Computed values

Q: What does DFT-HSE06 give for the (11-20) surface of BaTiSe3 (P3m1, No. 156) (4.5 Å film)?
A: The calculated band gap is 2.55 eV.
In experiments on bulk BaTiSe3 (P31c), the band gap is 0.2 eV (lowest absorption edge in polarised infrared transmission).

Task: estimate the HSEsol result for Y2ZrAs3 (I4/mmm, No. 139).
Answer: calculated band gap 0.00 eV

Task: estimate the mTASK result for Mg3ZnIn2 (P4/mmm, No. 123).
Answer: calculated band gap 0.00 eV

Q: What does HISS+SOC give for the (110) surface of Ir2ZnAl (Fm-3m, No. 225) (10.6 Å film)?
A: The calculated band gap is 0.00 eV.

Q: What does DFT-PBEsol give for Sr2AlIn (Cm, No. 8)?
A: The calculated band gap is 0.00 eV.

Q: What does HISS give for the (001) surface of ZrPtSi2 (Cmcm, No. 63) (3.9 Å film)?
A: The calculated band gap is 0.00 eV.

Task: estimate the DFT-PBEsol result for the (10-10) surface of Co3PtNi3 (P63/m, No. 176) (11.5 Å film).
Answer: calculated band gap 0.00 eV

Q: What does DFT-PBEsol give for a slab model of the (001) surface of Mn3Co2 (about 9 Å thick ({11-21} on the underlying hexagonal axes), with Ir for the outermost Co) (remark: doubtful)?
A: The calculated band gap is 0.00 eV.

Task: estimate the HSE12s result for NbMo2Al8 (C2/m, No. 12).
Answer: calculated band gap 0.00 eV

Q: What does DFT-r2SCAN give for TiNbMo6 (P4/mmm, No. 123)?
A: The calculated band gap is 0.00 eV.

Task: estimate the r2SCAN-L result for CaPdAuAl2 (Fmm2, No. 42).
Answer: calculated band gap 0.00 eV

Q: What does DFT-PBEsol give for Li5SbO5 (C2/m, No. 12)?
A: The calculated band gap is 3.08 eV.

Task: estimate the BLYP result for the (110) surface of NbRuNiAl (F-43m, No. 216) (6.4 Å film).
Answer: calculated band gap 0.00 eV

Q: What does DFT-HSE06 give for the (11-20) surface of CuGaTe2 (P3m1, No. 156) (4.2 Å film)?
A: The calculated band gap is 2.53 eV.
Measurements on CuGaTe2 (I-42d) find a band gap of 1.24 eV (300 K, p-type).

Task: estimate the DFT-HSE06 result for the (110) surface of VRh (P4/mmm) (3.8 Å film).
Answer: calculated band gap 0.00 eV

Q: What does HISS+SOC give for the (100) surface of In5GaSb6 (C2, No. 5) (20.5 Å film)?
A: The calculated band gap is 0.86 eV.

Task: estimate the DFT-PBEsol result for Mo12RhPb3 (Fm-3, No. 202).
Answer: calculated band gap 0.00 eV

Q: What does r2SCAN+D3(BJ) give for Zn2SiO4 (R-3)?
A: The calculated band gap is 3.53 eV.
Measurements on Zn2SiO4 (R-3) find a band gap of 5.4 eV (willemite).

Q: What does mBEEF give for CaTlInPbBr6 (R3, No. 146)?
A: The calculated band gap is 3.65 eV.

Task: estimate the HISS+SOC result for the (10-10) surface of In2Ga4As3Sb3 (P31m, No. 157) (6.4 Å film).
Answer: calculated band gap 1.21 eV

Task: estimate the DFT-r2SCAN result for the (11-20) surface of K2AgCoH6 (P-3m1) (8.4 Å film).
Answer: calculated band gap 1.53 eV

Q: What does HSE06+D3 give for a two-dimensional crystal of HfPt2S2Se4 (C2/m, No. 12) (2 layers) (remark: doubtful: the cells may differ in a second way, such as a distortion that only some of them made, so their differences needn't come from the stated change)?
A: The calculated band gap is 1.61 eV.

Q: What does rVV10 give for PdNb2S6 (C2/m, No. 12)?
A: The calculated band gap is 0.00 eV.

Q: What does DFT (LDA) give for GaAlAsSb (R3m, No. 160)?
A: The calculated band gap is 0.00 eV.

Task: estimate the DFT-HSE06 result for the (11-20) surface of AgCu3Al2 (P3m1, No. 156) (8.2 Å film).
Answer: calculated band gap 0.00 eV

Task: estimate the r2SCAN+SOC result for Ir7Rh3 (C2/m, No. 12).
Answer: calculated band gap 0.00 eV

Task: estimate the MGGAC result for Zr4Pt4Si3Ge (Pm, No. 6).
Answer: calculated band gap 0.00 eV

Task: estimate the DFT-r2SCAN result for the (100) surface of Ba2Cu4Zn5 (C2/m, No. 12) (15.3 Å film).
Answer: calculated band gap 0.00 eV

Q: What does DFT-r2SCAN give for Sr5SSe4 (I4/mmm)?
A: The calculated band gap is 2.66 eV.

Task: estimate the HSEsol result for the (0001) surface of NpCl3 (P63/m, No. 176) (10.5 Å film).
Answer: calculated band gap 3.04 eV

Task: estimate the DFT-HSE06 result for In2Al3P3As2 (Imm2, No. 44).
Answer: calculated band gap 1.97 eV

Q: What does DFT (LDA) give for Pt2AgZn2 (P4/mbm)?
A: The calculated band gap is 0.00 eV.